{"compound": "trigonal HfMo2O8", "space_group": "P-3m1", "method": "r2SCAN+D4", "enthalpy of formation [eV atom⁻¹]": -2.57}
{"compound": "trigonal CoCs2La2S5", "space_group": "P3m1", "method": "r2SCAN+rVV10", "enthalpy of formation [eV atom⁻¹]": -1.77}
{"compound": "orthorhombic Mn2O4Si", "space_group": "Cmcm", "method": "r2SCAN", "magnetic moment per atom [Bohr magnetons per atom]": 0.00}
{"compound": "tetragonal CaNNi", "space_group": "P4_2/mmc", "method": "PBE", "crystal density [g/cm³]": 4.19, "formation energy with respect to competing phases [meV/atom]": -89, "E_coh [eV atom⁻¹]": 4.65, "DOS at the Fermi level [per eV per atom]": 0.47}
{"compound": "MgO", "space_group": "Fm-3m", "observed": "volume 9.33 Å³/atom (298 K, diffraction)", "method": "r2SCAN+rVV10", "volume per atom [Å3/atom]": 9.2}
{"compound": "alpha-FSY", "space_group": "P4/nmm", "method": "GW (G₀W₀@r2SCAN)", "calculated electronic band gap [eV]": 2.95}
{"compound": "monoclinic Ni4Pt3TiV2", "space_group": "Cm", "method": "r2SCAN", "volume per atom [Å3/atom]": 12.9}
{"compound": "tetragonal SSiTh", "space_group": "I4/mmm", "method": "r2SCAN", "volume per atom [Å3/atom]": 21.9}
{"compound": "orthorhombic BeF3K", "space_group": "P2_12_12_1", "method": "r2SCAN", "magnetic moment per atom [Bohr magnetons per atom]": 0.00}
{"compound": "Th(SO4)2", "space_group": "I-4m2", "observed": "Th(SO4)2 (phase not stated): density 4.23 g/cm³", "method": "r2SCAN+rVV10", "crystal density [g/cm³]": 4.79, "formation energy with respect to competing phases [meV/atom]": 39, "E_coh [eV atom⁻¹]": 5.47}
{"compound": "cubic Br6Cs2RbTl", "space_group": "Fm-3m", "method": "r2SCAN+rVV10", "crystal density [g/cm³]": 4.22, "formation energy with respect to competing phases [meV/atom]": 54, "E_coh [eV atom⁻¹]": 2.82}
{"compound": "orthorhombic Ge2KPt4", "space_group": "Cmmm", "method": "r2SCAN", "magnetic moment per atom [Bohr magnetons per atom]": 0.00}